First-principles data

Ca3LaBi3 (space group P2_13) | r2SCAN+rVV10 | bulk over shear modulus 1.67 | longitudinal sound speed 3.43 km/s | transverse sound speed 1.98 km/s | mean sound speed 2.20 km/s | Debye temperature 205 K | minimum lattice thermal conductivity 0.40 W/(m K)
ZrAu9 (space group C2/m) | r²SCAN (remark: metallic, and in good metals electrons carry most of the heat) | bulk over shear modulus 5.36 | longitudinal sound speed 3.32 km/s | transverse sound speed 1.28 km/s | mean sound speed 1.45 km/s | Debye temperature 166 K | minimum lattice thermal conductivity 0.48 W/(m K)
Sr3Mn2FeO9 (space group P-3m1) | r2SCAN+U (remark: metallic, and in good metals electrons carry most of the heat) | bulk over shear modulus 1.63 | longitudinal sound speed 7.51 km/s | transverse sound speed 4.37 km/s | mean sound speed 4.84 km/s | Debye temperature 640 K | minimum lattice thermal conductivity 1.8 W/(m K)
AlRuIrO6 (space group P-31c) | r²SCAN | bulk over shear modulus 1.88 | longitudinal sound speed 7.40 km/s | transverse sound speed 4.12 km/s | mean sound speed 4.59 km/s | Debye temperature 640 K | minimum lattice thermal conductivity 1.9 W/(m K)
Mg2ZnF6 (space group Pnnm) | r²SCAN | bulk over shear modulus 1.87 | longitudinal sound speed 5.75 km/s | transverse sound speed 3.22 km/s | mean sound speed 3.58 km/s | Debye temperature 472 K | minimum lattice thermal conductivity 1.3 W/(m K)
Sr2Ag2SbP (space group P-6m2) | r2SCAN+rVV10 | bulk over shear modulus 1.63 | longitudinal sound speed 4.15 km/s | transverse sound speed 2.41 km/s | mean sound speed 2.67 km/s | Debye temperature 270 K | minimum lattice thermal conductivity 0.57 W/(m K)
LaFe4P12 (space group Im-3) | r²SCAN (remark: metallic, and in good metals electrons carry most of the heat) | bulk over shear modulus 1.26 | longitudinal sound speed 8.11 km/s | transverse sound speed 5.04 km/s | mean sound speed 5.55 km/s | Debye temperature 686 K | minimum lattice thermal conductivity 1.7 W/(m K); vs measured: Debye temperature 670 K (polycrystal, calorimetric, relaxation calorimetry)
AlCrIrO6 (space group P4_2nm) | r2SCAN+U | bulk over shear modulus 1.98 | longitudinal sound speed 7.63 km/s | transverse sound speed 4.19 km/s | mean sound speed 4.67 km/s | Debye temperature 652 K | minimum lattice thermal conductivity 2.0 W/(m K)
Co5InAl4 (space group P4/mmm) | r²SCAN (remark: metallic, and in good metals electrons carry most of the heat) | bulk over shear modulus 1.42 | longitudinal sound speed 6.59 km/s | transverse sound speed 3.97 km/s | mean sound speed 4.39 km/s | Debye temperature 569 K | minimum lattice thermal conductivity 1.5 W/(m K)
LaTeF (space group P-6m2) | r²SCAN | bulk over shear modulus 1.90 | longitudinal sound speed 4.40 km/s | transverse sound speed 2.45 km/s | mean sound speed 2.72 km/s | Debye temperature 280 K | minimum lattice thermal conductivity 0.61 W/(m K)
NiVO4 (space group C2/m) | r2SCAN+U | bulk over shear modulus 2.34 | longitudinal sound speed 6.88 km/s | transverse sound speed 3.59 km/s | mean sound speed 4.02 km/s | Debye temperature 536 K | minimum lattice thermal conductivity 1.6 W/(m K)
Pt5TlP (space group P4/mmm) | r²SCAN (remark: metallic, and in good metals electrons carry most of the heat) | bulk over shear modulus 3.95 | longitudinal sound speed 3.99 km/s | transverse sound speed 1.74 km/s | mean sound speed 1.96 km/s | Debye temperature 231 K | minimum lattice thermal conductivity 0.65 W/(m K)